At the DFT (PBEsol) level, ZnTi<sub>2</sub>Mg in P4mm shows a volume of 17 Å³ per atom.
According to r2SCAN+SOC, PdTa<sub>2</sub>Si<sub>2</sub> in Immm (at the lattice parameters of Zr<sub>2</sub>PdSi<sub>2</sub>) has a density of states within about 0.2 eV of the Fermi level of 0.257 states/eV per atom.
According to MACE-MPA-0 (machine-learned potential), SnLa<sub>4</sub>Se<sub>3</sub> in I4/mmm (uniaxial strain ε = +0.8% along [100]) has a lowest optical phonon at the zone centre (negative if imaginary) of 61.56 cm⁻¹.
At the hybrid DFT (HSE06) level, SnIrRuMg in F-43m shows a calculated band gap of 0.0 eV.
According to DFT (r2SCAN), NbNi2 in Cmcm has a lattice constant a of 7.803 Å, a lattice constant b of 4.491 Å, a lattice constant c of 4.442 Å, a density of 8.972 g/cm³ and a mean distance to the nearest neighbour of 2.532 Å.
At the DFT (PBEsol) level, Rh4As4Te3S in Cm (on the lattice of Rh4As4Se3S) shows a lowest optical phonon at the zone centre (negative if imaginary) of 106.7 cm⁻¹.
According to PET-OMAD-S (machine-learned potential), YScO3 in R3c has a volume of 13 Å³ per atom.
According to PET-OMAD-S (machine-learned potential), VMg<sub>4</sub>SbAs<sub>6</sub> in Cm has a bulk modulus of 48 GPa.
According to DFT (r2SCAN), Li<sub>2</sub>MgSiSe<sub>4</sub> in I-42m has a lowest optical phonon at the zone centre (negative if imaginary) of 75.96 cm⁻¹.
At the DFT (PBEsol) level, ZnNiLu<sub>2</sub>Si<sub>2</sub> in Pmm2 (remark: doubtful: it relaxed to a cell whose proportions differ from the given one's by over 8%) shows a lowest optical phonon at the zone centre (negative if imaginary) of 88.21 cm⁻¹.
At the DFT (r2SCAN) level, GaIrLaN in P4/nmm (at the lattice parameters of LaPtGaN) shows a resistivity from phonons at 300 K (in the basal plane) of 52.72 μΩ cm, a resistivity from phonons at 300 K (along c) of 198.1 μΩ cm, an electron-phonon coupling constant λ of 0.777 and an electrons' mean free path at 300 K of 3.430 nm.
According to HSEsol, Ni2AgCuIn2 in P3m1 (-2% biaxial strain in the (11-20) plane) has a volume of 14 Å³ per atom.
According to DFT (PBEsol), antifluorite dicalcium silicide (uniaxial strain ε = +3% along [001]) has a calculated band gap of 0.4 eV. Experiment gives unstrained Ca2Si (Pnma) a band gap of 0.9 eV (298 K, from conductivity slope or optical absorption edge, not stated which).
At the DFT (r2SCAN) level, Al<sub>3</sub>In<sub>3</sub>N<sub>5</sub>As in P3m1 shows a density of states within about 0.4 eV of the Fermi level of 0.121 states/eV per atom.
According to DFT (r2SCAN), AlNi<sub>5</sub> in Cmmm has a lattice constant a of 3.525 Å, a lattice constant b of 10.50 Å, a lattice constant c of 3.504 Å, a density of 8.204 g/cm³, a mean distance to the nearest neighbour of 2.462 Å and a shortest distance from Ni to its first shell of neighbours of 2.448 Å.
At the DFT (r2SCAN) level, Cd<sub>2</sub>B in P-3m1 (remark: doubtful: two programs disagree under PBEsol) shows a lattice constant c of 11.15 Å.
At the DFT (PBEsol) level, PbSrAs in Cmcm shows a formation energy of -0.6 eV per atom.
According to hybrid DFT (HSE06), SrCa3Sb4N4 in Cm has a volume of 22 Å³ per atom.
At the HISS+SOC level, In<sub>4</sub>CuSb in C2/m shows a density of states within about 0.2 eV of the Fermi level of 0.342 states/eV per atom.
At the rVV10 level, TiTeSe2S2 in P-1 (+2.4% biaxial strain in the (100) plane) (remark: without LO-TO splitting) shows a highest zone-center phonon frequency of 287 cm⁻¹.
At the PET-MAD-S 1.6 (machine-learned potential) level, AlCdSiN<sub>3</sub> in P2<sub>1</sub> shows a formation energy of -1.1 eV per atom.
According to PET-OMat-S (machine-learned potential), BaBi2O6 in P-31m has a mean lattice thermal conductivity at 300 K of 3.429 W/(m K), a lattice thermal conductivity across the c axis at 300 K of 3.975 W/(m K), a lattice thermal conductivity along the c axis at 300 K of 2.336 W/(m K) and a mean lattice thermal conductivity at 300 K with a single isotope of each element of 3.437 W/(m K).
At the GAM level, Pb2Sn2SeSTe2 in P2/m shows a volume of 33 Å³ per atom.
At the HISS level, Ga<sub>3</sub>Y<sub>6</sub>Mg<sub>2</sub>Si in I4mm (biaxial ε<sub>∥</sub> = -1.6%, (001) plane) shows a volume of 24 Å³ per atom.
At the DFT (PBEsol) level, Mg4Mn3RuAl4 in Immm shows a volume of 18 Å³ per atom.
At the PET-OMAD-S (machine-learned potential) level, zinc-blende magnesium selenide in F-43m (remark: without LO-TO splitting) shows a highest zone-center phonon frequency of 265 cm⁻¹.
According to DFT (r2SCAN), NiPdGe in P4/nmm ([001] axis strained by +1%, remaining dimensions unchanged) has a resistivity at 300 K of 12 μΩ cm.
According to HISS, LiIn3 in I4/mmm has a volume of 23 Å³ per atom.
According to SevenNet-l3i5 (machine-learned potential), anti-NiAs-type niobium nitride (uniaxial strain ε = +1.6% along [0001]) (remark: without LO-TO splitting) has a highest zone-center phonon frequency of 655 cm⁻¹.
According to DFT (r2SCAN), PbSn<sub>2</sub>SiO<sub>8</sub> in C2/m (remark: doubtful: two programs disagree under PBEsol) has a mean lattice thermal conductivity at 300 K of 10.02 W/(m K) and a mean lattice thermal conductivity at 300 K with a single isotope of each element of 10.12 W/(m K).
At the DFT (LDA) level, silicon diselenide in P3<sub>2</sub>21 shows a volume of 24 Å³ per atom. Experimentally, SiSe2 (Ibam) has a volume of 28.25 Å³/atom (diffraction).
According to r2SCAN+SOC, TaPd5 in P2/m has a volume of 15 Å³ per atom.